Simulation summary

the (010) beta-NaFeO2-type magnesium silicon nitride surface (9.7 Å thick layer) was studied in DFT (PBEsol), where its theoretical band gap equals 2.9 eV. When bulk MgSiN2 (wurtzite-type superstructure, orthorhombic, Pna21) is measured, the band gap is 5.6 eV (powder, X-ray absorption and emission spectroscopy).